DFT results

trigonal ordered GaP0.5As0.5 in P3m1, (0001) in-plane biaxial strain of +2.4%
functional: GW (G0W0 from PBE)
calculated band gap: 0.99 eV
experiment: unstrained GaP0.5As0.5 (alloy, F-43m): band gap = 2.0 eV (300 K)

rhombohedral ordered In0.5Ga0.5As in R3m, at the lattice parameters of InGaP2
functional: PBE
remark: doubtful: the gap is so narrow that the bands may be crossed or inverted
calculated band gap: 0.09 eV
experiment: In0.5Ga0.5As (alloy): band gap = 0.8 eV (polycrystal, 100 K, direct, n = 5e16 to 2.5e18 cm-3, photoconductivity)

trigonal HfW3Mo2N6 in P-3m1, at p = 16 GPa
functional: LDA
calculated band gap: 0.00 eV

K3HI2 in P4/mmm
functional: GW (G0W0 from PBE)
calculated band gap: 5.63 eV

Fe7Co in Im-3m, +2% biaxial strain in the (001) plane
functional: PBEsol
calculated band gap: 0.00 eV

hexagonal SrPbP in P-6m2, at p = 6 GPa
functional: r2SCAN
calculated band gap: 0.00 eV

trigonal ordered AlTe0.25Se0.5S0.25 in P3m1, at the lattice parameters of Ga4TeSe2S
functional: PBE0
calculated band gap: 2.03 eV

berlinite aluminum orthophosphate in P3_121, (0001) in-plane biaxial strain of -2%
functional: HSE06@PBE
calculated band gap: 7.46 eV
experiment: unstrained AlPO4 (phase not stated): optical gap = 8.1 eV